At the PBEsol level, Mo3W3Si2 in R32 shows a formation energy from the elements of -0.24 eV per atom.
At the PET-OMat-S (machine-learned potential) level, Cs₂NiBrCl₅ in I4mm, #107 shows a formation energy from the elements of -1.34 eV per atom.
At the optB88-vdW level, alpha-WB (remark: doubtful: it includes the strain energy of another functional's geometry) shows a formation energy from the elements of -0.32 eV per atom. Experimentally, it has a formation enthalpy of -0.343 eV/atom (tetragonal, 298 K).
At the PBEsol level, ordered Sr₂InAu₃Sn₀.₅Ge₃.₅ in I4̄2m, #121 shows a formation energy from the elements of -0.51 eV per atom.
According to optB88-vdW, Ti₂Nb₃Ru₅ in C2/m, #12 (remark: doubtful: it includes the strain energy of another functional's geometry) has a formation energy from the elements of -0.44 eV per atom.
According to optPBE-vdW, NiAuSnBi in P3m1, #156 (remark: doubtful: it includes the strain energy of another functional's geometry) has a formation energy from the elements of -0.09 eV per atom.
At the r2SCAN+rVV10 level, SrIr₂In₂ in P4/nmm, #129 (remark: doubtful: it includes the strain energy of another functional's geometry) shows a formation energy from the elements of -0.31 eV per atom.
According to MACE-MPA-0 (machine-learned potential), Zr₈Sn in I4/mmm, #139 has a formation energy from the elements of -0.14 eV per atom.
According to rev-vdW-DF2, alpha-As₂Te₃ in C2/m, #12 has a formation energy from the elements of -0.02 eV per atom. Measurements on As2Te3 (C2/m) find a formation enthalpy of -37.7 kJ/mol (monoclinic, 298.15 K).
At the PBEsol level, Pd₆AuIn₅ in Immm, #71 shows a formation energy from the elements of -0.49 eV per atom.
At the vdW-DF2 level, RuSn3Pb5 in Amm2 shows a formation energy from the elements of 0.12 eV per atom.
At the r2SCAN level, ScPd₂Ga in P6₃/mmc, #194 shows a formation energy from the elements of -0.88 eV per atom.
According to r2SCAN+SOC, LaTi₂Ga₄ in I4/mmm, #139 (remark: doubtful: it includes the strain energy of another functional's geometry) has a formation energy from the elements of -0.54 eV per atom.
According to revTPSS, AgBO₂ in I4̄2d, #122 (remark: doubtful: it includes the strain energy of another functional's geometry) has a formation energy from the elements of -1.37 eV per atom.
According to r2SCAN, KHSe₃ in P1̄, #2 has a formation energy from the elements of -0.45 eV per atom.
According to LDA, SrIrIn₄ in Pmma, #51 has a formation energy from the elements of -0.42 eV per atom.
At the MACE-MPA-0+D3(BJ) (machine-learned potential) level, Mg₂SnGe₂O₈ in C2/m, #12 shows a formation energy from the elements of -2.20 eV per atom.
According to HSE06, Mg2Zn2SnHg3Te8 in C2 (remark: doubtful: it includes the strain energy of another functional's geometry) has a formation energy from the elements of -0.48 eV per atom.
At the r2SCAN level, Sr₂Ir₂Si in C2/c, #15 shows a formation energy from the elements of -0.64 eV per atom.
According to r2SCAN, La₅Ag₃ in P4/mmm, #123 has a formation energy from the elements of -0.18 eV per atom.
At the r2SCAN+SOC level, fluorite-type PtAl2 in Fm-3m (remark: doubtful: it includes the strain energy of another functional's geometry) shows a formation energy from the elements of -0.96 eV per atom. Measurements on it find a formation enthalpy of -252 kJ/mol, or -0.8706 eV/atom (quoted from the de Boer and Pretorius compilations).
At the PBEsol level, Pt₃Au in Pmmm, #47 shows a formation energy from the elements of 0.06 eV per atom.
According to r2SCAN, PtCu₂ in P3̄m1, #164 has a formation energy from the elements of -0.10 eV per atom.
According to PET-MAD-S 1.6 (machine-learned potential), ordered ZrSb₀.₅As₀.₂₅P₀.₂₅ in P3̄m1, #164 has a formation energy from the elements of -1.21 eV per atom.